DFT results

Within GGA-PBEsol, Hf₂Zr₂AuCu intermetallic [C2/m] (-1.5% (010) biaxial strain) is found to have a V/N of 19.0 Å³/atom.
Within optB88-vdW, Nb3AlCN3 [Pmm2] (remark: doubtful: it includes the strain energy of another functional's geometry) is found to have a heat of formation of -0.99 eV/atom.
Measurements on unstrained CdTe (F-43m) find a volume of 34.01 Å³/atom (diffraction). Within PW91, zinc-blende cadmium telluride (+0.8% [001] uniaxial strain) is found to have a V/N of 36.3 Å³/atom.
Within PET-MAD-S 1.6 (machine-learned potential), PtRhAl₄ intermetallic [P4/mmm] (+4.5% [100] uniaxial strain) is found to have an E(ε) − E(0) of 23.22 meV atom⁻¹ and a uniaxial normal stress (compression negative) of 9.489 GPa.
Within mBJ, CrKAs₂S₇ [C2] (+2.4% (001) biaxial strain) is found to have a magnetization M of 0.27 μB/atom.
As measured, HfSiO4 (I41/amd) has a volume of 10.73 Å³/atom (diffraction). hafnium orthosilicate [Cmmm] was studied in BLYP, where its V/N equals 10.7 Å³/atom.
Zn5Se2Te3 [Cm] was studied in PET-OMAD-S (machine-learned potential), where its V/N equals 25.6 Å³/atom.
Experiment gives FePt3 (Pm-3m) a density of 18.41 g/cm³ (isoferroplatinum, calculated from X-ray cell) and a = 3.858 Å (AuCu3 I type (L1_2)). Within GGA-PBEsol, L12 FePt3 [Pm-3m] (remark: not the ground state) is found to have a ρ_calc of 18.57 g cm⁻³, a mean nearest-neighbour (NN) spacing of 2.727 Å, a lattice constant a of 3.856 Å and a ⟨d⟩ from the Fe site to its 12 NNs of 2.727 Å.